GGA-PBEsol predicts that Ni4N in Pm-3m has a modulus of elasticity in shear of 72 GPa and a Young's modulus E of 196 GPa.
r²SCAN predicts that Ni3Pt in P63/mmc has a modulus of elasticity in shear of 81 GPa and a Young's modulus E of 214 GPa.
r²SCAN predicts that Cu6CaO8 in Fm-3m has a modulus of elasticity in shear of 45 GPa and a Young's modulus E of 123 GPa.
r²SCAN gives CoNi2Cu2 in R-3m a modulus of elasticity in shear of 81 GPa and a Young's modulus E of 215 GPa.
r²SCAN predicts that Ru4FeSi in P-6m2 has a modulus of elasticity in shear of 132 GPa and a Young's modulus E of 339 GPa.
r²SCAN predicts that pyrochlore Sc2Si2O7 in Fd-3m has a modulus of elasticity in shear of 165 GPa and a Young's modulus E of 410 GPa. Experimentally, Sc2Si2O7 (beta (type C), C2/m) has a Young's modulus of 229 GPa (ceramic, 300 K, nanoindentation).
r2SCAN+U predicts that In4Fe3CoO12 in P63/mmc has a modulus of elasticity in shear of 76 GPa and a Young's modulus E of 200 GPa.
r²SCAN gives Co4Ni5 in I4/mmm a modulus of elasticity in shear of 100 GPa and a Young's modulus E of 262 GPa.
r²SCAN predicts that TiMoN2 in P63/mmc has a modulus of elasticity in shear of 198 GPa and a Young's modulus E of 494 GPa.
r²SCAN predicts that Pd12TiY3 in Im-3m has a modulus of elasticity in shear of 63 GPa and a Young's modulus E of 167 GPa.
r²SCAN gives Ni5Sr10O19 in C2/m a modulus of elasticity in shear of 67 GPa and a Young's modulus E of 171 GPa.
r2SCAN+rVV10 predicts that PtPdNa4Te4 in Pmc21 has a modulus of elasticity in shear of 11 GPa and a Young's modulus E of 28 GPa.
r²SCAN gives BiMn2Te in Pnma a modulus of elasticity in shear of 21 GPa and a Young's modulus E of 54 GPa.
r²SCAN predicts that Th2InFePO5 in P4/nmm has a modulus of elasticity in shear of 52 GPa and a Young's modulus E of 139 GPa.
r²SCAN predicts that FeScSi in P-62m has a modulus of elasticity in shear of 77 GPa and a Young's modulus E of 189 GPa.
r2SCAN+U predicts that NiTeO4 in I41md has a modulus of elasticity in shear of 77 GPa and a Young's modulus E of 202 GPa.
r²SCAN gives CoVB8 in P21/c a modulus of elasticity in shear of 205 GPa and a Young's modulus E of 486 GPa.
r2SCAN+rVV10 predicts that Cu2OF2 in C2/c has a modulus of elasticity in shear of 30 GPa and a Young's modulus E of 83 GPa.
r²SCAN predicts that GaNb3C in Cmcm has a modulus of elasticity in shear of 99 GPa and a Young's modulus E of 256 GPa.
r²SCAN gives ScHfPt6 in R-3m a modulus of elasticity in shear of 95 GPa and a Young's modulus E of 250 GPa.
r2SCAN+U gives Lu5Cu3O12 in Pc a modulus of elasticity in shear of 66 GPa and a Young's modulus E of 173 GPa.
r2SCAN+U gives Nb2Pd3Ni3Li4O16 in P1 a modulus of elasticity in shear of 54 GPa and a Young's modulus E of 140 GPa.
r2SCAN+rVV10 gives Cu2NiLa in Pmma a modulus of elasticity in shear of 31 GPa and a Young's modulus E of 84 GPa.
r2SCAN+rVV10 predicts that Cr(NH3)4O(OH)·2H2O in Cm has a modulus of elasticity in shear of 10 GPa and a Young's modulus E of 26 GPa.